DFT results

DFT (PBEsol) gives orthorhombic CdAg2SiS2Se2 (No. 42) a theoretical smallest direct gap of 0.616 eV.
r2SCAN meta-GGA predicts that Rb2PbO3 (Pnma) has a volume of 20.4 Å³/atom. In experiments on it, the volume is 20.16 Å³/atom (diffraction).